First-principles data

At the r2SCAN meta-GGA level, rhombohedral Ca4PuZr3N8 (R-3m) shows a magnetic moment per atom of 0.2 Bohr magnetons per atom. According to r2SCAN+rVV10, Cs3LaPu2Te6 (C2/m) has a magnetic moment per atom of 0.0 Bohr magnetons per atom. According to r2SCAN meta-GGA, hexagonal V4C2PS (P-6m2) has a magnetic moment per atom of 0.0 Bohr magnetons per atom. According to r2SCAN+U, orthorhombic Cu2MgF6 (Pnnm) has a magnetic moment per atom of 0.0 Bohr magnetons per atom. According to r2SCAN+U, triclinic NiTe4O12 (P1) has a magnetic moment per atom of 0.1 Bohr magnetons per atom. At the r2SCAN+rVV10 level, Rb2PaCl4F2 (C2/m) shows a magnetic moment per atom of 0.1 Bohr magnetons per atom. According to r2SCAN meta-GGA, tetragonal PtAlTeO6 (P42nm) has a magnetic moment per atom of 0.0 Bohr magnetons per atom. At the r2SCAN meta-GGA level, rhombohedral Cs2AlTe3O12 (R-3m) shows a magnetic moment per atom of 0.1 Bohr magnetons per atom. According to r2SCAN meta-GGA, L12 Ni3Pd has a magnetic moment per atom of 0.7 Bohr magnetons per atom. Measurements on Ni0.75Pd0.25 (alloy, Fm-3m) find a saturation moment per atom of 0.59 μB. According to r2SCAN meta-GGA, trigonal LaTiTeO6 (P-31c) has a magnetic moment per atom of 0.0 Bohr magnetons per atom. According to r2SCAN+rVV10, monoclinic Cs3Pb2NpTe6 (C2/m) has a magnetic moment per atom of 0.0 Bohr magnetons per atom. At the r2SCAN meta-GGA level, Ti2V3Ni (R-3m) shows a magnetic moment per atom of 0.0 Bohr magnetons per atom.